Calculated properties

Calculations on Ru2VSi (space group Fm-3m, #225) with r²SCAN+D3 yield a spin moment of V of 0.92 μB. Calculations on HgCl2 (space group Pnma) with rev-vdW-DF2 yield a volume of 27.4 Å³ per atom. In experiments on it, the volume is 27.37 Å³/atom (diffraction). Calculations on BiCuOSe (space group P4/nmm) with HSE06, corrected for spin-orbit coupling yield a formation energy of -0.58 eV per atom. With rVV10, we obtain for NaCl-type LiI a bulk modulus of 23 GPa. Experimentally, it has a bulk modulus of 19.16 GPa (rock salt, single crystal, 295 K, adiabatic, ultrasonic pulse). Calculations on bromargyrite (AgBr) with optB86b-vdW yield a TO phonon at Γ of 87.0 cm⁻¹. Experimentally, it has a zone-centre TO phonon of 80.2 cm⁻¹. With DD-r²SCANH with spin-orbit coupling, we obtain for δ-Y2S3 (space group P2_1/m, #11) (on the r2SCAN structure) a theoretical least direct gap of 2.84 eV. In experiments on it, the band gap is 2.58 eV (monoclinic). Calculations on CsSbSe2 (space group P2_1/c, #14) with AM05 yield a formation energy of -0.70 eV per atom. With DFT-HSE06, we obtain for apatite Ca5(PO4)3F an isotropic shear modulus of 42.0 GPa, an isotropic Young's modulus of 109 GPa, an isotropic Poisson's ratio of 0.293, an elastic constant C11 of 139 GPa, an elastic constant C12 of 40.5 GPa and an elastic constant C13 of 65.8 GPa. In the lab, it shows a shear modulus of 46.4 GPa (apatite, powder, natural mineral, isotropic compact, extrapolated from high pressure to full density, ultrasonic wave propagation), a Young's modulus of 120 GPa (fluorapatite, mineral, ultrasonic), a Poisson's ratio of 0.27 (fluorapatite), a C11 of 143.4 GPa (fluorapatite, single crystal, 298 K, natural crystal, ultrasonic pulse superposition), a C12 of 46 GPa (fluorapatite, 298 K) and a C13 of 57.5 GPa (fluorapatite, sonic velocity).